Calculated properties

CdZn3S4 in P3m1, +2% biaxial strain in (0001), no Poisson relaxation by PW91 -> theoretical lowest direct bandgap 1.549 eV; vs experimental value: Cd0.25Zn0.75S (alloy, P63mc): band gap = 3.2 eV (film, optical absorption)
HfSnO4 in P2_1/c by HSE06@PBE -> theoretical lowest direct bandgap 4.040 eV
indium nitride (InN) in F-43m, under an applied pressure of 4.5 GPa by PBE0 -> theoretical lowest direct bandgap 1.145 eV; vs experimental value: InN (zincblende, F-43m) at ambient pressure: band gap = 0.61 eV (direct)
Al3AsSb2 in P-4m2 by HSE06@PBE -> theoretical lowest direct bandgap 1.376 eV
HZO (HfZrO4) in Pc, under biaxial strain of -1% in the (001) plane by HSE06@PBE -> theoretical lowest direct bandgap 6.221 eV
Ge2Sc2S2Te3 in Cm by PBEsol -> theoretical lowest direct bandgap 0.642 eV
w-BN in P63mc, -1% uniaxial strain along [0001] by GW (G0W0 from LDA) -> theoretical lowest direct bandgap 10.37 eV; vs experimental value: BN (hexagonal layered, P63/mmc): smallest direct gap = 6.36 eV (film, 300 K, photocurrent excitation spectroscopy)
WMoSe4 in Pmmn, under biaxial strain of -0.5% in the (010) plane by PBE -> theoretical lowest direct bandgap 1.035 eV; vs experimental value: unstrained WMoSe4 (alloy, P63/mmc): smallest direct gap = 1.56 eV (optical absorption at room temperature)
SnSiO4 in Cmmm by HSE06 -> theoretical lowest direct bandgap 4.024 eV
high-temperature clinoenstatite (magnesium metasilicate) in C2/c by HSE06@PBE -> theoretical lowest direct bandgap 6.667 eV; vs experimental value: MgSiO3 (enstatite, Pbca): band gap = 8.8 eV (300 K, normal-incidence specular reflectance)
CaCdCl4, nanosheet by LDA+U -> theoretical lowest direct bandgap 4.011 eV
RuFeTe2Se2 in P2/m by r²SCAN (remark: doubtful) -> theoretical lowest direct bandgap 0.573 eV